1. ordered ZnS₀.₅Se₀.₅ in Cm: GGA-PBE computed smallest valence-to-conduction band gap at the same k-point 1.456 eV
2. Al₂ScLuO₆ in I-42m, in the unit cell of LaScAl₂O₆: PBEsol0 computed smallest valence-to-conduction band gap at the same k-point 5.290 eV
3. Li4SrSe2I2 in P4/mmm: HSE06@PBE computed smallest valence-to-conduction band gap at the same k-point 3.090 eV
4. K2SbNbO6 in Pm, +4.5% shear strain between [100] and [010]: r²SCAN+rVV10 computed smallest valence-to-conduction band gap at the same k-point 2.077 eV
5. alpha-cristobalite-like carbon dioxide: r²SCAN computed smallest valence-to-conduction band gap at the same k-point 7.608 eV
6. Li2HfN2 in P-3m1: LDA computed smallest valence-to-conduction band gap at the same k-point 2.607 eV
7. Ga3AlO6 in R3, -2.4% uniaxial strain along [1-100]: GGA-PBEsol computed smallest valence-to-conduction band gap at the same k-point 3.504 eV [lab value: Al0.5Ga1.5O3 (alloy, monoclinic beta, C2/m): band gap = 5.15 eV (film, XPS energy loss onset)]
8. ordered Sc₀.₅Al₀.₅N in P4/mmm, +1.6% biaxial strain in (100), no Poisson relaxation: AM05 computed smallest valence-to-conduction band gap at the same k-point 0.586 eV
9. VTaO₅ in Pm: GGA-PBE computed smallest valence-to-conduction band gap at the same k-point 1.442 eV
10. AgBiS2 in R-3m, +3.6% uniaxial strain along [11-20]: GGA-PBEsol (remark: doubtful: the gap is so narrow that the bands may be crossed or inverted) computed smallest valence-to-conduction band gap at the same k-point 1.049 eV
11. spinel Rh₂CdO₄: HSE06 computed smallest valence-to-conduction band gap at the same k-point 2.764 eV
12. AlGaInN₃ in P3m1: HSE06 computed smallest valence-to-conduction band gap at the same k-point 1.815 eV